DFT results

Compound & Space group & Case & lab value & Theory & Average volume per atom [A^3/atom] \\
\hline
Pb$_{4}$SeTe$_{3}$ & R-3m, no. 166 & under biaxial strain of -2.4% in the (0001) plane & - & GFN1-xTB (tight binding) & 28.6 \\
Ga$_{5}$P$_{3}$As$_{2}$ & R3m, no. 160 & uniaxially strained by +0.5% along [0001] & - & DFT (PBEsol) & 21.1 \\
TiSnO$_{4}$ & P-3m1, no. 164 & - & - & rigid-ion Morse (force field) & 26.0 \\
GaAlSc$_{2}$N$_{4}$ & P4/mmm, no. 123 & - & - & PET-MAD-S 1.6 (machine-learned potential) & 10.2 \\
Hf$_{2}$SiRuN$_{4}$ & Pmmm, no. 47 & - & - & PET-OMat-S (machine-learned potential) & 10.7 \\
AlSb & Pa-3 & - & AlSb (F-43m): volume = 28.86 Å³/atom (diffraction) & AM05 & 26.8 \\
NbRbF$_{3}$ & Pm-3m, no. 221 & at 12 GPa & - & DFT (PBE) & 14.7 \\
Ni$_{3}$PtSi$_{4}$ & R3, no. 146 & under biaxial strain of -4.5% in the (0001) plane & - & DFT (PBE) & 12.1 \\
Ti$_{2}$S$_{3}$Te & P3m1, no. 156 & - & - & PBE+D3(BJ) & 20.0 \\
Heusler InNi$_{2}$Mn & - & - & volume = 14.01 Å³/atom (diffraction) & MACE-MPA-0 (machine-learned potential) & 14.0 \\
Al$_{2}$InBN$_{4}$ & P3m1, no. 156 & - & - & DFT (PBEsol) & 10.5 \\
TiAl3-type Ga$_{3}$Nb & - & - & volume = 15.69 Å³/atom (diffraction) & DFT (PBEsol) & 15.5 \\